When Ni$_2$CuIn (Fm$\bar{3}$m) is calculated with MS-B86bl, the cell volume per atom is 13.0 Å3/atom.
When SrPtGe3 (I4mm) (+3.6% uniaxial strain along [001]) is calculated with WC, the cell volume per atom is 20.6 Å3/atom.
We ran DFT (PBEsol) on Ta$_2$Nb$_3$TiC$_6$ (P3m1) and found that its cell volume per atom is 10.8 Å3/atom.
We ran DFT (PBEsol) on Mg$_2$La$_2$Ag$_2$Si$_3$Ge (C2) and found that its cell volume per atom is 20.0 Å3/atom.
We ran DFT (PBEsol) on W$_3$Rh (Pm$\bar{3}$n) and found that its cell volume per atom is 15.2 Å3/atom.
We ran MACE-MPA-0 (machine-learned potential) on AlB$_6$N$_4$P$_3$ (R3m) (-1.5% biaxial strain in the (0001) plane) and found that its cell volume per atom is 8.7 Å3/atom.
When Ag$_4$C$_2$S$_5$O (P1) is calculated with r2SCAN+D4, the cell volume per atom is 19.4 Å3/atom.
When Ba$_2$AgCu (R3m) (-3% biaxial strain in the (11-20) plane) is calculated with DFT (LDA), the cell volume per atom is 32.3 Å3/atom.
We ran sX-LDA on HfPdAgIn (F-43m) and found that its cell volume per atom is 17.5 Å3/atom.
When InNbO4 (P2/c) is measured, the volume is 11.96 Å³/atom (diffraction). When InNbO4 (Pnc2) is calculated with r2SCAN+D3(BJ)+SOC, the cell volume per atom is 12.1 Å3/atom.
We ran HISS on TaNb$_5$S$_6$ (P$\bar{3}$1m) and found that its cell volume per atom is 15.1 Å3/atom.
When LiPd$_2$Au$_9$ (P$\bar{3}$m1) is calculated with TM, the cell volume per atom is 16.3 Å3/atom.
When RhPCl$_2$ (P3m1) is calculated with MACE-MPA-0+D3(BJ) (machine-learned potential), the cell volume per atom is 20.0 Å3/atom.
As measured, TiTe (P63/mmc) has a volume of 20.34 Å³/atom (diffraction). We ran MACE-MPA-0 (machine-learned potential) on TiTe (Pnma) and found that its cell volume per atom is 21.4 Å3/atom.
We ran DFT (r2SCAN) on Sr4ZrPb3O12 (P-1) (+1.6% biaxial strain in the (010) plane) and found that its cell volume per atom is 14.8 Å3/atom.
We ran PET-OMat-S (machine-learned potential) on Hf$_3$ZrCN$_3$ (Pm$\bar{3}$m) (+1.6% biaxial strain in the (110) plane) and found that its cell volume per atom is 12.3 Å3/atom.
When NbSi$_4$C$_2$Ge$_3$ (Imm2) is calculated with MACE-MPA-0 (machine-learned potential), the cell volume per atom is 16.4 Å3/atom.
When V6CuPd (Pm-3) is calculated with DFT (PBEsol), the cell volume per atom is 13.0 Å3/atom.
When ScZr$_2$N$_3$ (C2/m) is calculated with PET-OMat-S (machine-learned potential), the cell volume per atom is 11.9 Å3/atom.
We ran DFT (r2SCAN) on CaGa$_2$Te$_4$ (Cccm) and found that its cell volume per atom is 31.9 Å3/atom.
We ran hybrid DFT (HSE06) on Ba$_2$MgCrO$_6$ (Fm$\bar{3}$m) and found that its cell volume per atom is 12.4 Å3/atom.
When Ag$_2$Al$_7$ (P$\bar{3}$1m) is calculated with MS-B86bl, the cell volume per atom is 16.5 Å3/atom.
When ZrTiGe (P4/nmm) is calculated with PET-OMAD-S (machine-learned potential), the cell volume per atom is 17.7 Å3/atom.
When Sc$_3$AgZn$_3$Si$_2$ (P$\bar{6}$2m) is calculated with PET-MAD-S 1.6 (machine-learned potential), the cell volume per atom is 16.9 Å3/atom.
We ran TM on Nb$_6$VAl (Cmmm) and found that its cell volume per atom is 17.0 Å3/atom.
We ran PET-OMAD-S (machine-learned potential) on Ca$_2$AuSb (I4/mmm) and found that its cell volume per atom is 25.2 Å3/atom.
We ran DFT (LDA) on NbRhCu$_4$ (F$\bar{4}$3m) and found that its cell volume per atom is 12.2 Å3/atom.
We ran r2SCAN+D3(BJ) on Cd$_2$Al$_2$S$_2$Se$_3$ (P$\bar{3}$m1) and found that its cell volume per atom is 23.1 Å3/atom.
We ran DFT (PBEsol) on YZr$_2$N$_3$ (P$\bar{3}$m1) and found that its cell volume per atom is 12.5 Å3/atom.
We ran PET-OMat-S (machine-learned potential) on Au2ZnSiTe4 (I-42m) and found that its cell volume per atom is 30.3 Å3/atom.
We ran LAK on In$_4$SbN$_3$ (Pm$\bar{3}$m) and found that its cell volume per atom is 18.1 Å3/atom.
We ran TPSSh on Ba$_2$RuH$_6$ (Fm$\bar{3}$m) and found that its cell volume per atom is 14.1 Å3/atom.